Computed values

Re3Al2Si4 in Fmmm by r²SCAN -> density 10.06 g/cm³, energy above competing phases 87 meV/atom, cohesive energy 5.78 eV/atom, states at Fermi level 0.22 per eV per atom
Ge4 Hf8 Pd1 Te8 in R-3m, (0001) face, slab: large by r²SCAN -> adsorption energy of F by r2SCAN 0.79 eV
O16 Sc4 Te1 Ti4 in P-1 by r²SCAN -> bulk modulus 118 GPa
Ga2 La1 Pt1 in Cmcm, (170) face by r²SCAN -> work function 3.03 eV
Ge1 Pt2 in I4/mmm, (101) face by r²SCAN -> work function 5.06 eV
As1 Ge8 Sb3 Te4 Zr8 in Pm by r²SCAN -> shear modulus 65 GPa, Young's modulus 159 GPa
Zn5NiS5 in I-4 by HSE -> formation energy -0.71 eV/atom
Cu1 K1 S1 Se3 Ti1 Zn1 in Ama2 by r²SCAN -> shear modulus 10 GPa, Young's modulus 26 GPa
Ba4 O8 Te1 V2 in C2/m by r²SCAN -> energy above competing phases 70 meV/atom
Ta9Sn3N4 in P-31m, (0001) surface by GGA-PBEsol -> work function 4.67 eV
In1 Ni2 Ti1 in Pmma by r²SCAN -> shear modulus 32 GPa, Young's modulus 90 GPa
Ag8 O27 Ru8 in R3m by r²SCAN -> largest atomic moment 1.27 μB, magnetisation 0.27 T, size of the spin polarisation at Fermi level 85 %, lead of parallel spins over the best other order -17 meV per magnetic atom
Al3 Gd1 in Pm-3m, (111) face by r²SCAN -> work function 3.87 eV
Ge2 O6 Si1 in C2/m by r²SCAN+rVV10 -> density-of-states mass of the electrons 0.36 mₑ, density-of-states mass of the holes 4.59 mₑ, electrons' least distance to the next band, among the states near their edge 2.07 eV, electron mass in the lightest direction 0.31 mₑ, electron mass in the heaviest direction 0.44 mₑ, distance from the electrons' edge to the other spin's 0.00 eV
Bi4 O7 in P-1 by r²SCAN -> bulk modulus 79 GPa; vs lab value: bulk modulus = 101 GPa (synchrotron powder XRD in a diamond anvil cell)
Ag2HgSnTe4 in P-42m by GGA-PBEsol -> net magnetic moment 0.00 μB/atom